First-principles data

crystal & symmetry & system & measured & method & result \\
\hline
Na₂HgO₂ & I4/mmm & - & - & PBE+D3 & electron band mass 0.53 m0 \\
kotulskite (PdTe) & - & biaxially strained by -0.75% in the (0001) plane & - & DFT-PBEsol & D(E) averaged from about 0.2 eV below to about 0.2 eV above E_F 0.484 states/eV per atom; ⟨v_F⟩ 5.991 10⁵ m/s; ΔE vs. the undeformed cell 1.282 meV per atom; average in-plane stress (tensile positive) -1.357 GPa \\
rock salt LaS & Fm-3m & biaxially strained by +1% in the (001) plane & unstrained LaS (NaCl type, Fm-3m): resistivity 30 μΩ cm & DFT-PBEsol & resistivity ρ at 300 K 15 μΩ·cm \\
L12 ScIn₃ & - & - & a = 4.477 Å (Cu3Au type) & DFT-PBEsol & ρ_calc 7.330 g cm⁻³; ⟨d_NN⟩ 3.148 Å; a-axis length 4.452 Å; avg. NN distance at the In site (12 neighbors) 3.148 Å \\
zinc-blende BP & F-43m & +3.38% shear strain between [110] and [001] & unstrained BP (zincblende, F-43m): electron mass 0.67 m_e (300 K) & PBE+D4 & electron band mass 0.33 m0 \\
wurtzite AlN & P63mc & at 6 GPa & AlN (wurtzite, P63mc) at ambient pressure: band gap 6.2 eV (300 K, direct) & HSE06+D3(BJ) & calculated minimum direct band gap 5.802 eV \\
AlB2-type YB₂ & P6/mmm & - & - & DFT-PBEsol & D(E) averaged from about 0.2 eV below to about 0.2 eV above E_F 0.330 states/eV per atom; ⟨v_F⟩ 6.015 10⁵ m/s; polarization-averaged intraband plasma energy 5.275 eV; ω_p (basal plane) 5.492 eV; unscreened plasma frequency along c 4.811 eV; orientationally averaged ρλ figure of merit 11.23 10⁻¹⁶ Ω m² \\
wurtzite SiC & - & biaxially strained by +0.5% in the (10-10) plane & unstrained SiC (P63mc): volume 10.34 Å³/atom (diffraction) & r²SCAN+rVV10 & atomic volume 10 Å³ per atom \\
GeC₇ & P-43m & - & - & DFT-PBEsol & atomic volume 7 Å³ per atom \\
HfSiC2 & P3m1 & +0.8% biaxial strain in the (0001) plane & - & HSE06@PBE & calculated electronic band gap 2.1 eV \\
cubic CdTe & - & biaxially strained by -1.2% in the (001) plane & unstrained CdTe (F-43m): volume 34.01 Å³/atom (diffraction) & Stillinger-Weber (force field) & atomic volume 34 Å³ per atom \\
NbSiC & P4/nmm & - & - & DFT-PBEsol & lowest zone-centre optic mode frequency (negative when imaginary) 128.1 1/cm \\